Simulation summary

ZnAl2GeO6 [P-6m2], at 3 GPa by DFT-LDA -> theoretical bandgap energy 0.00 eV
Li3Ti [Pm-3m, no. 221] by WC -> cell volume per atom 17.5 Å³ per atom
Na6CSe [P-6m2, no. 187] by PET-MAD-S 1.6 (machine-learned potential) -> cell volume per atom 22.3 Å³ per atom
InGaS2, sheet, +1% biaxial strain in its plane by DFT (PBE) (remark: doubtful) -> hole effective mass (harmonic mean over directions) 3.049 m₀
Li2SbAsO6 [R-3, no. 148], R-3 ordered phase, 100% dissimilar pairs by SevenNet-l3i5 (machine-learned potential) -> E_form -1.62 eV atom⁻¹
AlB3N4 [Pmm2, no. 25] by r2SCAN meta-GGA -> theoretical minimum direct energy gap 3.603 eV
L10 FeNi, under uniaxial strain of +1.5% in the [001] direction, other dimensions fixed by DFT-LDA -> near-Fermi-level density of states (DOS, window half-width ≈ 0.2 eV) 0.703 states/eV per atom, average vF 4.119 10⁵ m/s, DOS spin polarization near EF -34.80 %, largest atomic spin magnetic moment 2.571 Bohr magnetons; vs expt.: unstrained FeNi (alloy, Fm-3m): ordered moment 2.6 μB (for Fe, neutron diffuse scattering)
NaPSeTe [R3m, no. 160] by PET-MAD-S 1.6 (machine-learned potential) -> min. optical phonon freq. at Γ (imag. as negative) -85.22 cm-1